Formula & Space group & Case & Functional & Remark & Result & experimental value \\
\hline
Cd$_{3}$Hg$_{3}$Zn$_{2}$Se$_{8}$ & Cmm2 & +2.4% biaxial strain in the (001) plane, other dimensions held & Stillinger-Weber (force field) & - & lowest optical phonon at the zone centre (negative if imaginary) 53.22 cm⁻¹ & - \\
In$_{2}$AlGaSe$_{2}$Te$_{2}$ & - & 2D slab & PBE & - & hole mass (harmonic mean over directions) 0.233 m_e & - \\
BaSrPdO$_{3}$ & Imm2 & at 3 GPa & PBEsol & - & lattice constant a 3.648 Å; lattice constant b 3.990 Å; lattice constant c 12.89 Å; density 6.712 g/cm³; mean distance to the nearest neighbour 2.188 Å & - \\
In$_{2}$NP & Pmc2$_{1}$ & - & PET-MAD-S 1.6 (machine-learned potential) & - & bulk modulus 92 GPa & - \\
TiHf2TaSi4 & Pmmm & - & MACE-MPA-0 (machine-learned potential) & - & formation energy -0.39 eV per atom & - \\
zinc-blende MgS & - & - & PBE & - & volume 23.1 Å³ per atom & MgS (Fm-3m): volume = 17.61 Å³/atom (diffraction) \\
HfZrO$_{4}$ & Pc & - & PBE & - & lattice constant a 5.105 Å; lattice constant b 5.075 Å; lattice constant c 5.295 Å; density 8.079 g/cm³; mean distance to the nearest neighbour 2.072 Å; β of the conventional cell 90.20 ° & - \\
SnHfGe$_{2}$ & R3m & - & PET-OMAD-S (machine-learned potential) & - & formation energy -0.10 eV per atom & - \\
zinc-blende AlN & - & +1.5% uniaxial strain along [111], other dimensions held & PBE & - & energy relative to the unstrained cell 3.138 meV/atom; uniaxial stress, positive in tension 6.337 GPa & - \\
ZrO2 & P42/nmc & at 2.5 GPa & PBE+SOC & - & mean electron effective mass 0.77 electron masses & - \\
Ni$_{2}$CuAl & P3m1 & - & PBE & - & volume 11.7 Å³ per atom & - \\
ordered In₀.₅Ga₀.₅AlSe₃ & R3 & - & PBE+D3(BJ) & doubtful: it includes the strain energy of another functional's geometry & formation energy -0.62 eV per atom & - \\